HSE run on LuAgMo2O8 in P-3m1, at 20 GPa finished: theoretical smallest direct gap = 4.155 eV, hole mass (harmonic mean over directions) = 2.961 m_e; vs experiment: LuAgMo2O8 (scheelite-type, I41/a) at ambient pressure: band gap 3.08 eV
HSE run on Y2W in I4/mmm, #139, at 2 GPa finished: theoretical band gap = 0.0 eV
r²SCAN run on Mg4CdHgSn2Se8 in Pm finished: mean electron effective mass = 0.28 m_e
r2SCAN+D3(BJ) run on Na6H2ClF3 in Cm, #8 finished: volume = 14 Å³/atom
HISS run on Ca4Ni4Ga in C2/m, #12 finished: volume = 20 Å³/atom
r2SCAN+D3(BJ) run on TaNb2MoS8 in Pmm2, #25, at 0.5 GPa finished: density of states within about 0.4 eV of the Fermi level = 0.535 states/eV per atom
r2SCAN+SOC run on ScPt6Zn in P4/mmm, #123 finished: formation energy = -0.7 eV/atom
PET-OMAD-S (machine-learned potential) run on PbSi6CGe6 in Cm, #8, -0.5% biaxial strain in the (001) plane finished: energy relative to the unstrained cell = 0.486 meV/atom, mean in-plane stress, positive in tension = -0.771 GPa
r²SCAN run on Cu3Au-type Pd3Sn finished: density = 11.30 g/cm³, mean distance to the nearest neighbour = 2.834 Å, lattice constant a = 4.007 Å, mean distance from the Pd site to its 12 nearest neighbours = 2.834 Å; vs experiment: a = 3.967 Å (diffraction)
rSCAN run on PtS in Fm-3m, #225 (remark: doubtful: it includes the strain energy of another functional's geometry) finished: energy relative to the P42/mmc structure = 524.2 meV/atom
HSE06+D3(BJ) run on C6H15N3O7 in P21 finished: volume = 9 Å³/atom; vs experiment: volume 8.83 Å³/atom (293 K, diffraction)
GGA-PBEsol run on Ce2CN2O2 in P-3m1, #164, on the lattice of Sm2CN2O2 finished: density of states within about 0.2 eV of the Fermi level = 1.719 states/eV per atom, spin polarisation near the Fermi level = 92.80 %, largest spin moment on one atom = 0.877 μB
HSE run on Ba2LaNbO6 in C2/m, #12, +3% uniaxial strain along [010], other dimensions held (remark: doubtful: two programs disagree under PBEsol) finished: energy relative to the unstrained cell = 8.012 meV/atom
RPA@PBEsol run on TiMnRu2 in P4/mmm, #123 (remark: doubtful: it includes the strain energy of another functional's geometry) finished: formation energy = -0.4 eV/atom
LAK run on TiNbAl6 in Cmme, at 8 GPa finished: reflectance at 589 nm = 52.01 %, extinction coefficient at 589 nm = 2.612, refractive index at 193 nm = 1.704, extinction coefficient at 193 nm = 3.293
r2SCAN+D3(BJ) run on AgBiSe2 in R3m finished: volume = 30 Å³/atom; vs experiment: AgBiSe2 (R-3m): volume 24.77 Å³/atom (diffraction)
r²SCAN run on K2VBr6 in Fm-3m, #225, spins alternating (111) planes finished: net magnetic moment = 0.0 μB/atom
r²SCAN run on NbCo2Pt in Fm-3m, #225 finished: volume = 14 Å³/atom
rVV10 run on C12H8AuN5O3 in C2, #5, -0.75% biaxial strain in the (001) plane finished: mean electron effective mass = 3.45 m_e
GGA-PBEsol run on Cd4OS3 in Pmn2_1, #31, +1.5% uniaxial strain along [100] finished: hole mass (harmonic mean over directions) = 0.277 m_e, energy relative to the unstrained cell = 0.732 meV/atom, uniaxial stress, positive in tension = 0.711 GPa
GGA-PBEsol run on HfTi3O8 in Cm, #8, +2% biaxial strain in the (001) plane, other dimensions held finished: theoretical band gap = 2.3 eV
PET-OMAD-S (machine-learned potential) run on Y2Au2In in P4/mbm, #127 finished: volume = 23 Å³/atom
r2SCAN+rVV10 run on Rh7Ag in Fm-3m, #225 finished: density of states within about 0.2 eV of the Fermi level = 1.441 states/eV per atom
rVV10 run on C8H20AuF6N4P in C2/m, #12, at 1 GPa (remark: doubtful) finished: mean electron effective mass = 1.69 m_e